According to PBE, wurtzite GaAs [P63mc] (at 2 GPa) has a relative volume change of -2.940 %. At the MACE-MPA-0 (machine-learned potential) level, tetragonal Al6 Cu1 Pt2 [I4/mmm] (-0.75% equibiaxial strain in (001)) shows an E$_{strain}$ of 0.736 meV/atom and an average in-plane normal stress (+ tensile, − compressive) of -0.925 GPa. At the SevenNet-0 (machine-learned potential) level, α-quartz SiO$_{2}$ shows a bulk modulus B$_{0}$ of 35 GPa. When it is measured, the bulk modulus is 39 GPa (α-quartz). According to rev-vdW-DF2, trigonal Mo1 S2 Ta1 Te2 [P3m1] (under 1 GPa) has a mean atomic volume of 21.6 Å³ per atom. According to r2SCAN+D3(BJ), monoclinic O4 Si1 Ti1 [P2] has a theoretical lowest direct bandgap of 4.551 eV. According to PBEsol, monoclinic Co1 Mn1 O8 W2 [P2] (-1.5% [001] uniaxial strain) has an a of 4.652 angstrom, a unit-cell edge length b of 5.698 angstrom, a cell parameter along the c axis of 4.869 angstrom, a density of 7.843 g/cc, an average distance from each atom to its closest neighbor of 1.890 angstrom and a shortest O–X distance (X in the first shell) of 1.816 angstrom. According to r2SCAN+rVV10, γ-GeTe [Pnma] has a relative energy (rocksalt phase = 0) of -7.55 meV/atom. At the PBE level, β-Si3N4 [P63/m] (+1% biaxial strain in the (10-10) plane) shows a cell parameter along the c axis of 2.955 angstrom, a density of 3.094 g/cc, an average distance from each atom to its closest neighbor of 1.749 angstrom, a shortest Si–X distance (X in the first shell) of 1.744 angstrom, a longest Si–neighbour distance in the first coordination sphere of 1.760 angstrom and a relative change in the (10-10) interplanar spacing of -0.708 %. In experiments on unstrained Si3N4 (β, P63/m), a = 7.608, c = 2.91 Å and the density is 3.1 g/cm³ (ceramic, hot-pressed). At the PBEsol level, monoclinic Hf4 S5 Se2 Te1 [Cm] shows a theoretical VBM–CBM gap of 0.00 eV. According to PW91, orthorhombic Hf1 Nb2 O8 Ti1 [Cmm2] has a largest atomic spin magnetic moment of 0.379 μ_B. At the r2SCAN+D4 level, cubic In1 N1 [F-43m] shows a bulk modulus B$_{0}$ of 141 GPa. In experiments on In1 N1 (wurtzite, P63mc), the bulk modulus is 125 GPa (X-ray diffraction). At the LDA level, In2Ga2P3F3 [R3] shows an a of 6.412 angstrom, a cell parameter along the c axis of 16.63 angstrom, a density of 4.366 g/cc and an average distance from each atom to its closest neighbor of 2.217 angstrom. At the r2SCAN+rVV10 level, cubic LaScO$_{3}$ (remark: doubtful: it includes the strain energy of another functional's geometry) shows a relative energy E$_{rel}$ (reference: I4/mcm structure) of 144.3 meV/atom. At the PBE+U level, orthorhombic F2 Fe1 Nb1 O2 [Imma] shows a mean atomic volume of 12.5 Å³ per atom. At the LDA (VWN) level, hexagonal Cr1 Si2 [P6$_{4}$22] shows a theoretical lowest direct bandgap of 0.458 eV. Experiment gives it a smallest direct gap of 0.67 eV (optical absorption). According to SevenNet-0 (machine-learned potential), NaNbO3 [R3c] has a mean atomic volume of 12.6 Å³ per atom. As measured, NaNbO3 (R3c) has a volume of 11.93 Å³/atom (84 K, diffraction). According to AM05, trigonal S5 Se3 W4 [P3m1] (-2% equibiaxial strain in (0001)) has an electron band mass of 0.55 m₀. At the r2SCAN level, HfGeSi2O8 [Pmmm] (at 5 GPa) shows an electron band mass of 0.53 m₀. According to PW91, trigonal Al2 Ge2 Te5 [P-3m1] (-2.4% equibiaxial strain in (0001)) (remark: doubtful) has an electronic density of states near the Fermi level (within about 0.2 eV) of 0.161 states/eV per atom. At the PBEsol level, monoclinic B1 Mg1 Na1 O3 [C2/c] (uniaxial [100] strain of +1%, laterally clamped) (remark: doubtful) shows a hole effective mass m$_{h}$* harmonically averaged over directions of 1.614 m₀. According to MACE-MPA-0 (machine-learned potential), tetragonal Co1 Mn1 Pd1 [I4mm] (remark: not the ground state; doubtful: it relaxed to a cell whose proportions differ from the given one's by over 8%) has a Voigt–Reuss–Hill shear modulus of 49.42 GPa, an E$_{VRH}$ of 131.6 GPa, an elastic modulus C$_{11}$ of 207.9 GPa, an elastic modulus C$_{12}$ of 52.88 GPa, an elastic modulus C$_{13}$ of 125.3 GPa and an elastic modulus C$_{33}$ of 149.2 GPa. According to PET-OMat-S (machine-learned potential), monoclinic As1 P2 [P2$_{1}$/m] (remark: doubtful: it includes the strain energy of another functional's geometry) has an E$_{f}$ of 0.22 eV/atom. At the r2SCAN level, rhombohedral Co3 Ir2 Si10 [R-3m] (-2.4% equibiaxial strain in (010)) shows a theoretical VBM–CBM gap of 0.00 eV. At the SCAN level, orthorhombic Ag3 Ni3 Sn2 [Pmm2] shows an electronic density of states near the Fermi level (within about 0.2 eV) of 0.596 states/eV per atom. According to PBEsol, S [C2/m] has a ⟨d$_{NN}$⟩ (S site, 6-fold coordination) of 2.588 angstrom. According to PBEsol, GaAlAsSb [R3m] (+4.5% shear strain between [1-100] and [11-20]) has an E$_{strain}$ of 6.223 meV/atom and a shear stress σ$_{s}$ of 1.724 GPa. At the LDA level, a free-standing 2D crystal of Hf1 Se1 Te1 (remark: doubtful: it includes the strain energy of another functional's geometry) shows an E$_{f}$ of -1.01 eV/atom. According to MEAM (force field), tetragonal Co1 Fe2 Ni1 [P4mm] has a Voigt–Reuss–Hill shear modulus of 66.22 GPa, an E$_{VRH}$ of 177.8 GPa, an elastic modulus C$_{11}$ of 304.5 GPa, an elastic modulus C$_{12}$ of 96.33 GPa, an elastic modulus C$_{13}$ of 159.8 GPa and an elastic modulus C$_{33}$ of 248.4 GPa. According to SevenNet-l3i5 (machine-learned potential), orthorhombic Co1 Pt1 Ru1 Si6 [Imm2] has a mean atomic volume of 14.6 Å³ per atom. At the r2SCAN level, monoclinic C5 Mo1 W4 [Cm] (-2% [010] uniaxial strain) shows a longest W–neighbour distance in the first coordination sphere of 2.208 angstrom and an average Poisson strain of 0.415 %. At the PET-OMAD-S+D3(BJ) (machine-learned potential) level, Sn3GeO8 [R-3] shows an elastic modulus C$_{44}$ of 97.67 GPa, a Poisson's ratio (Hill) of 0.281, a longitudinal sound velocity v$_{l}$ (polycrystalline) of 7.053 km s⁻¹, a polycrystalline shear wave velocity of 3.892 km s⁻¹ and an elastic-constant Debye temperature T$_{D}$ of 592.6 K. At the PET-OMat-S (machine-learned potential) level, AgInSn [Amm2] (remark: doubtful: it relaxed to a cell whose proportions differ from the given one's by over 8%) shows a min. optical phonon freq. at Γ (imag. as negative) of 41.55 cm-1.